First-principles data

Formula  Symmetry  Case  Functional  Formation energy from the elements [eV/atom]  measured
NaCd₃  Pm3̄m, no. 221  -  DFT-PBE  -0.07  -
YSbTe₄  P4/nmm, no. 129  -  r²SCAN+rVV10  -0.71  -
FeSeS  Pmn21  -  DFT-r2SCAN  -0.39  -
BaAgCuTe2  P21/c  -  r²SCAN+rVV10  -0.89  -
Ba₂SrUO₆  R3̄, no. 148  -  r²SCAN+rVV10  -3.39  Ba2SrUO6 (perovskite type): formation enthalpy -3257.3 kJ/mol, or -3.376 eV/atom (298.15 K, solution calorimetry)
FeO(OH)  R3m, no. 160  -  DFT-r2SCAN  -1.39  Fe2O3(H2O) (phase not stated): formation enthalpy -267.2 kcal/mol, or -1.448 eV/atom (298 K)
CaCu₂SnP₂  P3̄m1, no. 164  -  DFT-r2SCAN  -0.45  -
ThOS  P4/nmm, no. 129  -  DFT-r2SCAN  -3.36  -
Rb₂TlSbI₆  I4/m, no. 87  -  r²SCAN+rVV10  -0.96  -
La₂ThB₆C₃  R3̄m, no. 166  -  r²SCAN+rVV10  -0.55  -
LiSc(TeO₃)₂  R3, no. 146  -  DFT-r2SCAN  -1.90  -
Tl₄AuI₃  Im3̄m, no. 229  -  r²SCAN+rVV10  -0.41  -
La3Po4  I41/amd  -  DFT-r2SCAN  -1.46  -
TlBaLaBr₆  P6̄, no. 174  -  r²SCAN+rVV10  -2.10  -
Li₃V₂OF₇  Cm, no. 8  -  r²SCAN+U  -3.07  -
KSr2Nb3O10  Cmcm  -  DFT-r2SCAN  -3.06  -
LaRhN  P4₂/mmc, no. 131  -  DFT-r2SCAN  -1.01  -
ordered Na₀.₅Li₀.₅N₃  P1̄, no. 2  -  r²SCAN+rVV10  -0.18  -
PbSbTe  P4/nmm, no. 129  spin-paired calculation  r²SCAN+rVV10  -0.17  -
HfNbB3  Cmcm  -  r²SCAN+rVV10  -0.99  -
BaCN₂  P6₃/mmc, no. 194  -  DFT-PBEsol  -0.83  BaCN2 (phase not stated): formation enthalpy -63.6 kcal/mol (298 K)
PbCl2-type ThS2  Pnma  -  DFT-r2SCAN  -2.30  formation enthalpy -627 kJ/mol (orthorhombic)
PdGa  Pm-3m  -  DFT-r2SCAN  -0.56  PdGa (P213): formation enthalpy -143.2 kJ/mol, or -0.7421 eV/atom (powder, direct synthesis calorimetry)
delafossite AgInO₂  -  -  r²SCAN+rVV10  -1.27  -
YTiB4  P6/mmm  -  DFT-r2SCAN  -0.84  -
Re3SnSbAs5  Cmce  -  r²SCAN+rVV10  -0.07  -
PbTa₂S₄  R3̄m, no. 166  -  vdW-DF-cx  -1.03  -
NaCu₂S₂  P3̄m1, no. 164  -  r²SCAN+rVV10  -0.64  -
Rb2(N3)I  P4/mbm  -  r²SCAN+rVV10  -0.74  -
ordered Sn₀.₅Si₀.₅O₂  P2/c, no. 13  -  DFT-r2SCAN  -2.30  -
PdSe₂Br₆  P1̄, no. 2  -  r²SCAN+rVV10  -0.23  -
AlRhV2O8  Cm  -  DFT-r2SCAN  -2.31  -